First-principles data

Formula & Symmetry & Functional & Mean atomic volume [Å³/atom] & experimental value \\
\hline
rhombohedral Na$_{6}$Ag$_{7}$ & R$\bar{3}$m & DFT-r2SCAN & 21.9 & - \\
triclinic MgMo$_{3}$S$_{4}$ & P$\bar{1}$ & DFT-r2SCAN & 17.7 & - \\
Mo13O33 & P1 & r2SCAN+U & 13.4 & - \\
hexagonal yttrium indium oxide & P6$_{3}$cm & r2SCAN+rVV10 & 13.9 & volume = 13.86 Å³/atom (diffraction) \\
SC16 gallium(III) arsenide & - & DFT-r2SCAN & 21.1 & GaAs (F-43m): volume = 22.59 Å³/atom (diffraction) \\
trigonal TaVC & P3m1 & DFT-r2SCAN & 12.4 & - \\
orthorhombic PtGeSe & Pca2$_{1}$ & DFT-HSE06 & 18.3 & volume = 18.24 Å³/atom (diffraction) \\
NbMn6Ge6 & P6/mmm & DFT-r2SCAN & 13.9 & - \\